Within r2SCAN, Mg2Si (space group R-3) is found to have a bulk modulus of 11 GPa. When Mg2Si (Fm-3m) is measured, the bulk modulus is 55 GPa.

Within r2SCAN, Ba2O4Ti (space group Fmm2) is found to have a bulk modulus of 95 GPa.

Co4IrPt (space group P4/mmm) was studied in r2SCAN, where its bulk modulus equals 226 GPa.

Within r2SCAN+rVV10, ClDyI3In (space group P2_1/c) is found to have a bulk modulus of 13 GPa.

Within r2SCAN+U, Sr3WO6 (space group P43) is found to have a bulk modulus of 105 GPa.

hexagonal perovskite BaNiO3 was studied in r2SCAN+U, where its bulk modulus equals 99 GPa.

O2SSc2 (space group P6_3/mmc) was studied in r2SCAN, where its bulk modulus equals 151 GPa.

ReTcTeTi (space group P4/nmm) was studied in r2SCAN, where its bulk modulus equals 226 GPa.

Sc3ZrTiN5 (space group R3m) was studied in r2SCAN, where its bulk modulus equals 237 GPa.

Within r2SCAN+rVV10, Na2CuAsS4 (space group Pc) is found to have a bulk modulus of 31 GPa.

Within r2SCAN, B2TaW (space group Pmc2_1) is found to have a bulk modulus of 329 GPa. In experiments on Ta0.5W0.5B (alloy, Cmcm), the bulk modulus is 337 GPa (radial X-ray diffraction in a diamond-anvil cell).

Fe2VSe3 (space group P21/m) was studied in r2SCAN+rVV10, where its bulk modulus equals 32 GPa.

Hg3Mg3Rb4Te8 (space group I222) was studied in r2SCAN+rVV10, where its bulk modulus equals 20 GPa.

Within r2SCAN+U, MnV2F6 (space group C2/m) is found to have a bulk modulus of 51 GPa.

Within r2SCAN+rVV10, PbTe (space group P6_3/mmc) is found to have a bulk modulus of 45 GPa. In the lab, PbTe (Fm-3m) shows a bulk modulus of 41.1 GPa (303 K).

BiSb3 (space group R-3m) was studied in r2SCAN, where its bulk modulus equals 32 GPa.

ZrTe2Br5 (space group C2/m) was studied in r2SCAN+rVV10, where its bulk modulus equals 14 GPa.

Within r2SCAN+U, AlCu3Ga2O6 (space group P6_3/mcm) is found to have a bulk modulus of 176 GPa.

CrTaO4 (space group P42/n) was studied in r2SCAN+U, where its bulk modulus equals 115 GPa. When CrTaO4 (alloy, P42/mnm) is measured, the bulk modulus is 181 GPa.

Within r2SCAN, CsN3O10Ti (space group P2_1) is found to have a bulk modulus of 7 GPa.

AgNbO3 (space group C2/m) was studied in r2SCAN, where its bulk modulus equals 66 GPa.

Within r2SCAN+U, CoCs2O3 (space group Cmcm) is found to have a bulk modulus of 36 GPa.

Within r2SCAN, Ba3Al2Ge4 (space group P31m) is found to have a bulk modulus of 46 GPa.

Within r2SCAN, Al2LaZn2 (space group I4/mmm) is found to have a bulk modulus of 81 GPa.

Within r2SCAN, VMoH4 (space group P4/mmm) is found to have a bulk modulus of 157 GPa.

Within r2SCAN+U, KNiO2 (space group P-1) is found to have a bulk modulus of 57 GPa.

Within r2SCAN+U, Al2GeO10V2 (space group Cmcm) is found to have a bulk modulus of 120 GPa.

CdMg2S2Se (space group Cmc2_1) was studied in r2SCAN+rVV10, where its bulk modulus equals 58 GPa.

Within PBEsol, Ac4Cd3In5 (space group P3m1) is found to have a bulk modulus of 53 GPa.

B8CrRu3 (space group Pmm2) was studied in PBEsol, where its bulk modulus equals 302 GPa.

Within r2SCAN+rVV10, Ra6Pt2TlBi (space group Amm2) is found to have a bulk modulus of 24 GPa.

Within r2SCAN+rVV10, Ga4Sb2SnTe (space group I-42m) is found to have a bulk modulus of 51 GPa.